Computed values

## h-boron nitride, -2.4% uniaxial strain parallel to [1-100]
r2SCAN+rVV10 results
volume per atom: 8.7 A^3/atom
observed: unstrained BN (P63/mmc): volume = 9.04 Å³/atom (diffraction)

## PdAuBaGe2 (I-4m2, no. 119)
SevenNet-0 (machine-learned potential) results
formation energy: -0.60 eV/atom

## InSn2AgTe4 (Imma, no. 74), Imma atomic arrangement with 62% mixed pairs
PBEsol results
electronic DOS in a window of about ±0.4 eV centered on the Fermi energy: 0.421 states/eV per atom
energy difference ΔE with respect to the P2/m ordered configuration: 28.52 meV atom⁻¹

## Si9C7 (R3m, no. 160), pressure: 1 GPa
r2SCAN+rVV10 results
remark: doubtful
electronic DOS in a window of about ±0.4 eV centered on the Fermi energy: 0.210 states/eV per atom

## Co4IrTa (F-43m, no. 216)
HSE06 results
remark: doubtful: the run may have ended in a false, metastable or unconverged electronic or spin state
electronic DOS in a window of about ±0.2 eV centered on the Fermi energy: 0.366 states/eV per atom
spin polarization near the Fermi level: -87.77 %
largest single-site spin moment (m_max): 2.161 Bohr magnetons

## Mg3Nb6O11 (P-3m1), -1.5% biaxial strain in the (0001) plane
HSE06 results
volume per atom: 11.5 A^3/atom
observed: unstrained Mg3Nb6O11 (P-3m1): volume = 11.80 Å³/atom (diffraction)

## zirconium molybdate (P-3m1, no. 164)
r2SCAN+D3(BJ) results
cell parameter a: 5.909 Å
ρ: 3.964 g/cm3
mean nearest-neighbour distance: 1.784 Å
observed: ZrMo2O8 (monoclinic, C2/c): density = 4.771 g/cm³ (powder, X-ray density, X-ray diffraction)

## tristrontium tungstate (Fm-3m, no. 225)
PET-MAD-S 1.6 (machine-learned potential) results
volume per atom: 15.3 A^3/atom

## lanthanum diphosphide (Fm-3m, no. 225)
LDA results
electronic DOS in a window of about ±0.2 eV centered on the Fermi energy: 1.076 states/eV per atom
⟨vF⟩: 5.239 10⁵ m/s

## AuMn3W2 (P63/mmc, no. 194)
MACE-MPA-0 (machine-learned potential) results
formation energy: 0.17 eV/atom

## PbS (Amm2)
evGW@r2SCAN results
calculated smallest valence-to-conduction band gap at the same k-point: 1.142 eV
observed: PbS (rocksalt, Fm-3m): smallest direct gap = 0.41 eV (300 K)

## Sr3Sc2O5Te (P4/mmm)
PBEsol results
hole effective mass (harmonic mean over directions): 0.632 mₑ